formula, space group, case, theory, remark, result, experiment
orthorhombic Pd2NiZn, "Pmm2, #25", -, PBEsol, -, total magnetic moment per atom 0.10 μ_B/atom, -
trigonal In3GaSe3S, "P3m1, #156", (0001) plane strained biaxially by -3%, PBE+D3(BJ), -, cell length a 3.800 Å; c 16.69 Å; D_calc 5.435 g/cm3; mean nearest-neighbour (NN) spacing 2.555 Å; shortest bond length from Ga to its first coordination sphere 2.492 Å; maximum distance from Ga to its first-shell neighbors 2.610 Å, -
monoclinic Cr3SnO8, "C2/m, #12", at p = 9 GPa, PBEsol, -, V/N 9.7 Å3/atom, -
ZrSiO4, F-43m, -, PBE+U, -, G_H 20.20 GPa; Young's modulus E in the Hill approximation 56.88 GPa; C11 120.5 GPa; C12 93.85 GPa; C44 26.70 GPa, "ZrSiO4 (zircon, I41/amd): shear modulus = 109 GPa (single crystal, 298 K, isotropic average, nonmetamict), Young's modulus = 165 GPa (ceramic, 298 K)"
rhombohedral Li4Au2GaPb, "R3m, #160", -, PBE, -, cell length a 4.549 Å; c 22.84 Å; D_calc 8.502 g/cm3; mean nearest-neighbour (NN) spacing 2.695 Å; shortest bond length from Ga to its first coordination sphere 2.613 Å; maximum distance from Ga to its first-shell neighbors 2.783 Å, -
rhombohedral TaNbVC2, "R3m, #160", uniaxially strained by +2.25% along [0001], PBE, -, "near-Fermi-level density of states (DOS, window half-width ≈ 0.2 eV) 0.426 states/eV per atom; elastic strain energy 6.715 meV atom⁻¹; uniaxial tensile stress (negative in compression) 7.808 GPa", -
CrBrCl, P4/nmm, -, PBE, -, total magnetic moment per atom 1.33 μ_B/atom, -
monoclinic GaAlInB5N8, "Pm, #6", "-2.25% biaxial strain parallel to (001), zero out-of-plane strain", HSE06@PBE, -, computed minimum direct energy gap 4.055 eV, -
rhombohedral HgZnSSe, "R3m, #160", at p = 1 GPa, PBE, -, change in cell volume -1.853 %, -
cubic perovskite CaTiO3, -, -, PBE, -, V/N 11.7 Å3/atom, CaTiO3 (Pnma): volume = 11.18 Å³/atom (diffraction)
SrMnO3, Pm-3m, at 4.5 GPa, r2SCAN, -, "ν (Hill average) 0.223; polycrystalline longitudinal sound velocity 8.179 km s⁻¹; speed of sound (shear waves, polycrystal) 4.881 km s⁻¹; Debye temperature from elastic constants 729.0 K; near-Fermi-level density of states (DOS, window half-width ≈ 0.2 eV) 0.124 states/eV per atom; spin polarisation near the Fermi level -40.83 %", -
hexagonal La2F3Br3, "P-6, #174", -, PET-MAD-S 1.6 (machine-learned potential), -, C44 11.69 GPa, -
rhombohedral Zn6TeSe5, "R32, #155", -, MACE-MPA-0 (machine-learned potential), -, V/N 20.3 Å3/atom, -
TaVSe5, I4mm, -, SevenNet-0 (machine-learned potential), -, V/N 38.5 Å3/atom, -
Co2NiMn, I4/mmm, -, revPBE, -, "near-Fermi-level density of states (DOS, window half-width ≈ 0.2 eV) 1.394 states/eV per atom; Fermi velocity averaged over the Fermi surface 2.074 10⁵ m/s; spin polarisation near the Fermi level -40.48 %; maximum site-projected spin moment 2.976 μB", -
tetragonal YTaS4, "P-4m2, #115", -, PBEsol, without LO-TO splitting, top zone-centre optical mode 363 cm^-1, -
La8Te, P-62m, +4.5% biaxial strain in the (11-20) plane, PBEsol, -, "near-Fermi-level density of states (DOS, window half-width ≈ 0.2 eV) 1.505 states/eV per atom; elastic strain energy 19.41 meV atom⁻¹; average in-plane normal stress (+ tensile, − compressive) 2.001 GPa", -
CoIr2Si6, P-3m1, +1% uniaxial strain along [1-100], PBE, -, V/N 14.8 Å3/atom, -
VSn2Se6, P-3m1, -, rev-vdW-DF2, -, enthalpy of formation -0.40 eV atom⁻¹, -
monoclinic WO3, P21/c, -1.6% uniaxial strain along [001], PBE, -, c 7.743 Å, "WO3 (monoclinic, P21/c): a = 7.297, b = 7.528, c = 7.68 Å (powder, P21/n setting, XRD Rietveld refinement, on the paper's own axes)"
rhombohedral BiSbSe2Te, "R3m, #160", -, r2SCAN+rVV10, -, V/N 30.0 Å3/atom, -
cubic Cs4SeS4, "P-43m, #215", -, PET-MAD-S 1.6 (machine-learned potential), -, minimum optical phonon frequency ω_min at the Γ point (imaginary modes negative) 34.85 cm^-1, -
tetragonal InGaAsSb, "I-4m2, #119", -, r2SCAN, -, V/N 28.7 Å3/atom, -
monoclinic CrMnB8, "P2/m, #10", -, PBEsol, -, cell length a 4.633 Å; cell length b 2.875 Å; c 5.395 Å; D_calc 4.470 g/cm3; mean nearest-neighbour (NN) spacing 1.780 Å; lattice angle β of the conventional cell 90.09 °, -
rhombohedral AlBN2, "R3m, #160", uniaxially strained by +1% along [0001], PBEsol, doubtful, hole effective mass (harmonic mean over directions) 0.696 m_0, -
rhombohedral LaGaO3, -, (0001) plane strained biaxially by +1.5%, HSE06, -, computed E_gap 5.22 eV, "unstrained LaGaO3 (orthorhombic perovskite, Pnma): band gap = 4.4 eV"
hexagonal WC, "P63mc, #186", (0001) plane strained biaxially by +3.6%, rSCAN, -, "near-Fermi-level density of states (DOS, window half-width ≈ 0.2 eV) 0.391 states/eV per atom", -
cubic InAs, "F-43m, #216", -, optB88-vdW, -, V/N 29.5 Å3/atom, volume = 27.79 Å³/atom (diffraction)
MoTeSe, P3m1, -, MACE-MPA-0 (machine-learned potential), doubtful: it includes the strain energy of another functional's geometry, enthalpy of formation -0.30 eV atom⁻¹, -
monoclinic Ca4SbB3O10, "Cm, #8", -, PBE+D4, doubtful: it includes the strain energy of another functional's geometry, enthalpy of formation -2.73 eV atom⁻¹, -
LiInTe2, R3m, -, PBE, -, V/N 33.8 Å3/atom, -
cubic PbGeSi4N8, "F-43m, #216", -, GLLB-SC, -, effective mass of electrons 0.22 m_0, -